Q: What does r2SCAN give for rhombohedral indium sesquioxide?
A: The calculated VBM–CBM gap is 1.78 eV.
Measurements on it find a band gap of 3.0 eV (corundum type, approximate).

Task: estimate the SevenNet-l3i5 (machine-learned potential) result for SnCdZn4O6 (Cm).
Answer: G_VRH 20.26 GPa, VRH-averaged elastic modulus E 56.84 GPa, Poisson's ratio from the Hill-averaged bulk and shear moduli 0.403, polycrystalline longitudinal sound velocity 4.639 km/s, shear sound speed (polycrystalline) 1.871 km/s and elastic Debye temperature θD 261.3 K

Task: estimate the SevenNet-l3i5 (machine-learned potential) result for ordered Ta₀.₅Nb₀.₅ (Cmmm) ([010]–[001] shear strain: +2.25%) (remark: without LO-TO splitting).
Answer: maximum zone-center phonon frequency (no LO-TO splitting) 186 cm-1

Q: What does PW91 give for TaSbO₅ (Pm)?
A: The formation energy from the elements is -2.11 eV per atom.

Task: estimate the r2SCAN result for Al₄PAs₂Sb (P3m1) (constrained to the Ga₄PAs₂Sb lattice).
Answer: G_VRH 41.35 GPa, VRH-averaged elastic modulus E 104.8 GPa, single-crystal elastic constant C11 135.3 GPa, single-crystal elastic constant C12 49.83 GPa and single-crystal elastic constant C13 36.01 GPa

Task: estimate the PBE+D3(BJ) result for rocksalt silver(I) chloride ((111)-plane biaxial strain: +2.4%).
Answer: average volume per atom 21.3 Å^3/atom
Measurements on unstrained AgCl (Fm-3m) find a volume of 21.33 Å³/atom (diffraction).

Task: estimate the PBE+D4 result for Ga₄PAs₂Sb (Pmm2) (remark: doubtful: it includes the strain energy of another functional's geometry).
Answer: formation energy from the elements -0.23 eV per atom

Task: estimate the r2SCAN+rVV10 result for PbAlSiH (P3m1).
Answer: DOS(EF) 0.095 states/eV per atom

Task: estimate the PBE result for ZnSn₄Se₅ (I4/mmm) (remark: doubtful).
Answer: electronic density of states near the Fermi level (within about 0.2 eV) 0.079 states/eV per atom

Q: What does PBEsol give for Cu2CdSnO4 (C2/m) (-1.2% biaxial strain in the (100) plane)?
A: The strain energy Es is 2.432 meV per atom and the avg. in-plane stress (+ = tension) is -2.109 GPa.

Task: estimate the PBE result for Co₆La₂Ge₃ (P-62m).
Answer: largest on-site spin moment 1.340 μB

Q: What does LDA give for Al₂Mn₃La₃C₂ (P-4m2)?
A: The electronic density of states near the Fermi level (within about 0.2 eV) is 0.846 states/eV per atom, the electron spin polarization in an energy window around EF is 10.73 % and the largest on-site spin moment is 3.016 μB.

Q: What does WC give for NiRhFe₂ (P4/mmm) (under uniaxial strain of +1.5% in the [001] direction)?
A: The magnetic moment is 1.89 μ_B/atom.

Q: What does PBE+D3(BJ) give for CrWS₂Se₂ (P3m1) ((0001)-plane biaxial strain: -3%)?
A: The average volume per atom is 16.9 Å^3/atom.

Q: What does r2SCAN give for a two-dimensional crystal of ordered VSe₁.₅Te₀.₅ (in-plane strain: +2.4%, biaxial) (remark: doubtful)?
A: The IP is 5.47 eV.

Q: What does PBE give for rocksalt lithium chloride ((111)-plane biaxial strain: +2%)?
A: The calculated VBM–CBM gap is 6.27 eV.
When unstrained LiCl (Fm-3m) is measured, the band gap is 9.4 eV.

Task: estimate the PBE result for InGaAl2O6 (Cm) (remark: doubtful).
Answer: harmonic average of the effective mass of holes over crystal directions 3.617 m0

Q: What does PBEsol give for AgSc₂KS₄ (P2/m)?
A: The formation energy from the elements is -1.48 eV per atom.

Q: What does r2SCAN give for titania(B)?
A: The electron effective mass m* is 2.11 m0.
Experiment gives TiO2 (anatase, I41/amd) an electron mass of 1 m_e (approximate).

Q: What does r2SCAN give for Y4O3S3 (P2/m)?
A: The electron effective mass m* is 0.48 m0.

Task: estimate the r2SCAN result for NiTiGe₂ (Pmn2₁) ((001)-plane biaxial strain: -2.25%).
Answer: longest Ni bond length in the first coordination shell 2.732 Å and relative change in the (001) interplanar spacing 1.442 %

Task: estimate the PBE result for chalcopyrite zinc germanium diarsenide (under uniaxial strain of -2% in the [001] direction) (remark: without LO-TO splitting).
Answer: maximum zone-center phonon frequency (no LO-TO splitting) 259 cm-1
When unstrained ZnGeAs2 (I-42d) is measured, the highest zone-centre phonon is 276 cm⁻¹ (room-temperature micro-Raman).

Task: estimate the PBE+U result for FeK₆Si₂O₈ (P-1).
Answer: largest on-site spin moment 3.710 μB

Q: What does PET-OMat-S (machine-learned potential) give for PtMg₃Se₂Te₂ (Pmmm) (remark: without LO-TO splitting)?
A: The maximum zone-center phonon frequency (no LO-TO splitting) is 267 cm-1.

Task: estimate the PBE+D3(BJ) result for indium metal (I4/mmm).
Answer: average volume per atom 26.4 Å^3/atom
Measurements on In (I4/mmm) find a volume of 26.02 Å³/atom (diffraction).

Q: What does PBE give for Fe₆ZrSi₆ (Cmmm) (under uniaxial strain of +0.75% in the [1-100] direction) (remark: doubtful)?
A: The magnetic moment is 0.00 μ_B/atom.

Q: What does GFN1-xTB (tight binding) give for ZrTi3O8 (C222) (remark: doubtful)?
A: The electron effective mass m* is 1.25 m0.

Q: What does PBEsol give for a sheet of SnMoS4?
A: The vacuum work function is 5.95 eV.

Q: What does r2SCAN give for a sheet of HfSeTe?
A: The calculated minimum direct band gap is 1.018 eV.

Task: estimate the PBEsol result for Ni₄ZrCaGe₄ (C2/m).
Answer: unit cell dimension a 10.59 Å, b lattice parameter 3.929 Å, c-axis length 7.867 Å, volumetric mass density 7.173 g/cc, average distance from each atom to its closest neighbor 2.442 Å and interaxial angle β in the conventional cell 111.7 deg

Task: estimate the PBE result for NbHf₃S₈ (P-4m2).
Answer: volumetric mass density 6.132 g/cc, average distance from each atom to its closest neighbor 2.517 Å, unit cell dimension a 4.349 Å, c-axis length 12.67 Å and mean Nb-site bond distance (CN = 4) 2.490 Å

Task: estimate the r2SCAN+rVV10 result for NbTaNa₂O₆ (Amm2).
Answer: calculated minimum direct band gap 2.967 eV